Calculated properties

1. triclinic CuZn3InS5 (No. 1): HSE06 theoretical widest gap near the Fermi level 2.232 eV, theoretical gap between filled and empty levels 2.232 eV
2. rhombohedral Mg2CrAl3S8 (No. 166), neutral vacancy on the Mg sublattice, 28-site supercell: r²SCAN theoretical widest gap near the Fermi level 1.281 eV, theoretical gap between filled and empty levels 0.000 eV
3. melilite-type Sr2MgSi2O7: DD-r²SCANH theoretical widest gap near the Fermi level 8.437 eV, theoretical gap between filled and empty levels 8.437 eV; vs measured: optical gap 7.29 eV (powder, 10 K, host exciton peak in synchrotron VUV excitation spectrum)
4. CuCo2As2O8 (P-1), P substituting for As, 1 in 8: HSEsol (remark: doubtful) theoretical widest gap near the Fermi level 2.622 eV
5. monoclinic GaSi3C3N (No. 6), neutral vacancy on the Ga sublattice, 32-site supercell: HSE06 theoretical widest gap near the Fermi level 1.334 eV, theoretical gap between filled and empty levels 0.251 eV, net spin moment of the cell 3 μB, largest spin moment on one atom 0.501 μB
6. tetragonal K5CoSeO2 (No. 123), neutral vacancy on the O sublattice, 36-site supercell: PBEsol (remark: doubtful: the run may have ended in a false, metastable or unconverged electronic or spin state) theoretical widest gap near the Fermi level 0.220 eV, theoretical gap between filled and empty levels 0.000 eV
7. tetragonal BaAu2O2 (No. 141), neutral vacancy on the Au sublattice, 30-site supercell: TM theoretical widest gap near the Fermi level 2.112 eV, theoretical gap between filled and empty levels 0.000 eV
8. rhombohedral Sr3ScCrO6 (No. 167), Cl incorporated on the O sublattice, site fraction 1/24: HSE06 (remark: not the ground state) theoretical widest gap near the Fermi level 1.540 eV, theoretical gap between filled and empty levels 1.458 eV, net spin moment of the cell 11 μB, largest spin moment on one atom 2.554 μB
9. wurtzite-stannite Cu2HgSiS4, Sn incorporated on the Cu sublattice, site fraction 1/8: PBEsol theoretical widest gap near the Fermi level 0.643 eV, theoretical gap between filled and empty levels 0.000 eV
10. orthorhombic CN (No. 58): GW (G0W0@r²SCAN) theoretical widest gap near the Fermi level 5.678 eV, theoretical gap between filled and empty levels 5.678 eV
11. PH4Br (P4/nmm), neutral H interstitial, 48-atom cell: PBEsol0 theoretical widest gap near the Fermi level 3.151 eV, theoretical gap between filled and empty levels 3.151 eV, net spin moment of the cell 1 μB
12. pyrochlore Ca2Sb2O7: HSE06 theoretical widest gap near the Fermi level 1.449 eV, theoretical gap between filled and empty levels 1.449 eV; vs measured: Ca2Sb2O7 (orthorhombic, Imma): band gap 4.5 eV (powder, UV-vis diffuse reflectance)